DFT results

1. CsCl-type PdAl: r²SCAN theoretical density 7.80 g cm⁻³, energy above the convex hull of competing phases 35 meV per atom, E_coh per atom 4.74 eV per atom, Fermi-level density of states 0.30 per eV per atom [experimental value: density 7.812 g/cm³ (cubic, phase stable above 1128 K, X-ray)]
2. K₂Te₂Se in Immm: r2SCAN+rVV10 magnetic moment per atom 0.00 μB/atom
3. monoclinic celsian barium aluminosilicate: HSE06, of the electrons alone, at long wavelengths refractive index 1.574, double refraction 0.011 [experimental value: refractive index 1.59 (celsian, at 589 nm, mean over optical directions), size of the birefringence 0.01 (celsian, at 589 nm)]
4. Ir₂BeB₂ in I4/mmm: r2SCAN+rVV10 E_form -0.45 eV per atom
5. Cs₂AuCl₄ in P-1: r²SCAN maximum-to-median ratio of the three plasma frequency components, calculated with r2SCAN 13.8
6. Li2RhIn in F-43m: GGA-PBEsol ω_ln 13.4 meV, twice the first moment of the Eliashberg function α²F(ω) 131 meV²
7. LiLaAg₂P₂ in P-3m1: r²SCAN E_form -0.81 eV per atom
8. Mg₂V₂O₇ (magnesium pyrovanadate) in C2/m: r²SCAN IR intensity of the strongest mode 2976 km/mol per formula unit, total integrated infrared absorption intensity per unit volume 103.84 km/mol per Å³, relative contribution of the strongest band to the total infrared intensity 22 %, frequency of the highest optical mode at q = 0 neglecting LO–TO splitting 932 1/cm
9. TcIr₂ in Cmcm, wavelength: 633, thickness: 10: r²SCAN minimum plasma frequency over polarization directions 4.33 eV, ratio of the second-largest to the largest principal plasma energy 0.88, R(633 nm) 62 %, plasmonic figure of merit −ε′/ε″ at 633 nm 0.00, L* colour parameter 84, colour coordinate a* -1
10. InPbPSe in P3m1: rev-vdW-DF2 cell volume per atom 28.2 Å3/atom
11. K3PtH6 in Cmmm: r²SCAN E_form -0.44 eV per atom
12. MoSe2 in P63/mmc: HSE06+D3 (remark: without LO-TO splitting) top zone-centre optical mode 378 1/cm [experimental value: MoSe2 (bilayer, P63/mmc): highest zone-centre phonon 354 cm⁻¹ (few layers, 2 layers, 4 K, near-resonant Raman)]
13. ThCd₂ in P6/mmm: r²SCAN E_form -0.21 eV per atom
14. LiCaSnN in I4mm: r²SCAN theoretical density 4.28 g cm⁻³, energy above the convex hull of competing phases -4 meV per atom, E_coh per atom 3.60 eV per atom, Fermi-level density of states 0.22 per eV per atom
15. CdAsP in I2₁2₁2₁: r2SCAN, averaged at 300 K average hole effective mass 0.57 mₑ
16. PdIBr in P2₁/c: r2SCAN+rVV10 E_form -0.34 eV per atom
17. TiVSiC in P-3m1: r²SCAN width of the hyperbolic energy window 0.00 eV, C* (CIE L*C*h) 4, L* colour parameter 75, colour coordinate a* 1, b* value 3, minimum plasma frequency over polarization directions 2.83 eV
18. Na₂PdSe₂ in Cmc2₁, gap: own, wavelength: 2000, thickness: 500: r²SCAN calculated optical absorption edge minus bandgap 0.51 eV, calculated Kane energy E_P of the lowest direct interband transition 0.21 eV, spread of the absorption onset energy E_onset between polarisations 0.09 eV, α(2000 nm) 0.00 per μm, maximum theoretical power conversion efficiency (PCE) of a solar absorber layer 500 nm thick 17.8 %
19. In₃SnPS₃ in P3m1: rev-vdW-DF2 magnetic moment per atom 0.00 μB/atom
20. IrPS in Pmn21, temperature: 300: Boltzmann equation in r2SCAN mean phonon thermal conductivity at 300 K calculated with the r2SCAN functional 55.5 W/m·K
21. HfAs in Fm-3m: r²SCAN bulk resistivity at room temperature 44.0 μΩ-cm
22. AgHgAuS₂ in C2/c: r2SCAN+rVV10 E_form -0.16 eV per atom
23. Ti₃In in Pm-3m, NM calculation: r²SCAN cell volume per atom 17.9 Å3/atom
24. CsRbAu₂ in Fm-3m, carriers: electrons: a thermal average over PBEsol's bands (fitted to HSE06's, with spin-orbit coupling) n-type conductivity effective mass from HSE06 bands 0.257 mₑ
25. CuAu-ordered copper indium sulfide in P-4m2: r²SCAN low-frequency dielectric constant 12.1 [experimental value: CuInS2 (I-42d): static permittivity 10.2 (4.2 K, exciton series in photoluminescence)]
26. CuAu-type MgIn: PBEsol, Reuss's bound at 300 K Reuss lower bound on the bulk modulus at T = 300 K from GGA-PBEsol 41 GPa
27. Ca₂HgAs₂ in Cmc2₁: HSE calculated E_g (direct) 0.88 eV, theoretical density 5.61 g cm⁻³, energy above the convex hull of competing phases -8 meV per atom
28. V2O5 in P-4m2: r²SCAN low-frequency dielectric constant 36.5 [experimental value: V2O5 (Pmmn): static permittivity 13.84]
29. K6HfTi2O9 in Amm2: r²SCAN E_form -2.67 eV per atom
30. Fe₂CoRh in Fm-3m: r²SCAN cell volume per atom 12.5 Å3/atom
31. LiSbSi₂O₆ in C2/c: r2SCAN+rVV10 cell volume per atom 11.4 Å3/atom
32. BaGeH in Cmcm: r2SCAN+rVV10 minimum plasma frequency over polarization directions 1.70 eV, integrated solar absorptance A_sol of an optically flat surface 70 %, plasmonic figure of merit −ε′/ε″ at 633 nm 0.00, R(633 nm) 23 %